{"formula": "BaYMgO2(BO3)", "sg": "P4bm", "case": "start: r²SCAN", "xc": "G₀W₀@r2SCAN", "min. E_g^dir (G0W0, r2SCAN start) [eV]": 6.29, "E_g,dir − E_g (G0W0 on r2SCAN) [eV]": 0.00}
{"formula": "antifluorite Li2Te", "xc": "r2SCAN", "net magnetic moment μ [Bohr magnetons per atom]": 0.00}
{"formula": "inverse Heusler Mn2NiSn", "xc": "r2SCAN", "max. atomic moment [Bohr magnetons]": 3.85, "saturation magnetization [T]": 0.06, "spin polarization ratio at the Fermi energy (absolute value) [%]": 4, "magnetic energy difference ΔE = E_other − E_FM (lowest-energy other order) [meV per magnetic atom]": -234, "observed": "Mn2NiSn (alloy, Fm-3m): saturation moment per atom = 0.7 μB (3 K, SQUID M(H) extrapolated from 7 T to zero field)"}
{"formula": "YAlO3", "sg": "Pnma", "xc": "r2SCAN", "ρ [g/cm^3]": 5.35, "formation energy with respect to competing phases [meV per atom]": -2, "cohesive energy (E_coh) [eV atom⁻¹]": 6.89, "observed": "density = 5.35 g/cm³ (orthorhombic perovskite)"}
{"formula": "MnO", "sg": "I-4m2", "xc": "r2SCAN", "ρ [g/cm^3]": 4.62, "cohesive energy (E_coh) [eV atom⁻¹]": 4.95, "observed": "MnO (Fm-3m): cohesive energy = 918.8 kJ/mol (atomization enthalpy from thermochemical formation enthalpies); MnO (manganosite, Fm-3m): density = 5.4 g/cm³"}
{"formula": "LiCa4Sb3O", "sg": "I4/mcm", "xc": "HSE06", "computed E_gap [eV]": 0.58}
{"formula": "Ba2YMn3O8", "sg": "P4/mmm", "xc": "r2SCAN", "remark": "the magnetic order is undecided", "net magnetic moment μ [Bohr magnetons per atom]": 0.00}
{"formula": "CaZnOSe", "sg": "P63mc", "xc": "r2SCAN", "ρ [g/cm^3]": 4.45, "formation energy with respect to competing phases [meV per atom]": 27, "cohesive energy (E_coh) [eV atom⁻¹]": 4.24}